When In₃Se₄ (space group R-3m) is calculated with rVV10, the bulk modulus K is 40 GPa. We ran DFT (PBEsol) on GaZnBa (space group Pnma) and found that its bulk modulus K is 37 GPa. When ScLa₃O₆ (space group R3) is calculated with MACE-MPA-0 (machine-learned potential), the bulk modulus K is 112 GPa. We ran PET-OMat-S (machine-learned potential) on La₈P₄SeS₂ (space group C2/m) and found that its bulk modulus K is 64 GPa. We ran PET-OMAD-S (machine-learned potential) on Bi₂AuPt (space group R-3m) (remark: doubtful: it relaxed to a cell whose proportions differ from the given one's by over 8%) and found that its bulk modulus K is 75 GPa. We ran r2SCAN meta-GGA on Ti₃Si₅C₈ (space group R3m) (remark: doubtful: the cell is unstable against strain in DFT) and found that its bulk modulus K is 200 GPa. When Cu₄NiZr (space group F-43m) is calculated with HSE06 hybrid DFT, the bulk modulus K is 147 GPa. When SrSc4Zn5 (space group P4/mmm) is calculated with PET-OMat-S (machine-learned potential), the bulk modulus K is 60 GPa. When NiCo₃W₃NbGe₄ (space group Pm) is calculated with SevenNet-0 (machine-learned potential), the bulk modulus K is 209 GPa. When Ag₃ZnCu₂Y₆ (space group I4mm) is calculated with DFT (PBEsol), the bulk modulus K is 75 GPa. We ran DFT (PBEsol) on AgBaF₆ (space group C2/m) and found that its bulk modulus K is 47 GPa. We ran DFT (PBEsol) on Nb₂Zr₂CN (space group P4mm) and found that its bulk modulus K is 195 GPa. When AlRhHf (space group Pnma) is calculated with DFT (PBEsol), the bulk modulus K is 161 GPa. When Sn₂HfMg (space group R-3m) is calculated with PET-OMAD-S (machine-learned potential), the bulk modulus K is 75 GPa. We ran PET-MAD-S 1.6 (machine-learned potential) on AlAg₂Cu₂Ti (space group Amm2) and found that its bulk modulus K is 123 GPa. When rocksalt lead monoselenide is calculated with HISS, the bulk modulus K is 54 GPa. As measured, PbSe (Fm-3m) has a bulk modulus of 54.1 GPa.